Within GGA-PBEsol, a (001) slab of FeCoNi (thickness ≈ 11 Å, indices referred to the ordered cell, Mn substituted for the outermost Fe) is found to have a mean nearest-neighbour distance of 2.396 Å, a thickness d from the bottommost to the topmost atom of 10.05 Å and a nearest-neighbour separation between a substitutional atom and the host film of 2.443 Å.
Within GGA-PBEsol, TaAg3Pt5 in Imm2, no. 44 is found to have a ρ of 17.47 g cm⁻³, a mean nearest-neighbour distance of 2.728 Å, a unit cell dimension a of 4.011 Å, a lattice parameter b of 8.340 Å, a c of 8.408 Å and an avg. distance from Pt to its 12 NNs of 2.811 Å.
Within GGA-PBEsol, the (110) surface of Zr3GaN in Cmcm (6.4 Å film) is found to have a density of electronic states g(E) within roughly 0.2 eV on either side of the Fermi level of 1.020 states/eV per atom.
Within PBEsol+DMFT, CsMnBr3 (cesium manganese tribromide) in P63/mmc, no. 194 (remark: not the ground state) is found to have a maximum dynamically screened moment of a d shell in the paramagnetic state of 4.862 Bohr magnetons and a largest instantaneous d-electron local moment of 4.875 Bohr magnetons.
Ga4AlP4Sb in Cm, no. 8 was studied in HSE, where its heat of formation equals -0.5 eV atom⁻¹.
Experiment gives undoped BaZr0.5Sn0.5O3 (alloy, Pm-3m) a band gap of 4.2 eV (UV-vis diffuse reflectance at room temperature). Within GW (G0W0@r2SCAN), a Se_O center in Ba2ZrSnO6 in Fm-3m, no. 225 (1 of 24 replaced) is found to have a calculated largest Eg near the Fermi energy of 5.239 eV and a calculated energy of the lowest unoccupied state relative to the highest occupied state of 5.239 eV.
Within HSE, a (110)-oriented Mg3ZrAu2 surface in Pmc21, no. 26 (8.1 Å thick film) is found to have a density of electronic states g(E) within roughly 0.2 eV on either side of the Fermi level of 0.450 states/eV per atom.
a (110)-oriented InAlP2 surface in I-42d, no. 122 (6.0 Å thick film) was studied in GGA-PBEsol, where its VBM depth below vacuum equals 5.5 eV.
A neutral Ar_i center in Zr6MnS2 in P31m, no. 157 (supercell of 27 atoms) was studied in GGA-PBEsol, where its largest host-atom relaxation distance equals 0.572 Å.
Within MACE-MPA-0+D3(BJ) (machine-learned potential), a neutral V_Zr center in Na2MgZrSe4 in P2/m, no. 10 (32-atom supercell, referenced to the pure elements) is found to have an E_f of 7.5 eV.
Within GGA-PBEsol, Cs2TlMnCl6 in Fm-3m, no. 225 is found to have a volume per atom of 29 Å³/atom.
Within SevenNet-0 (machine-learned potential), a Si_Ge center in Na2BeGeSe4 in I-4, no. 82 (1 of 4 replaced) is found to have a ΔE_sub of -0.5 eV.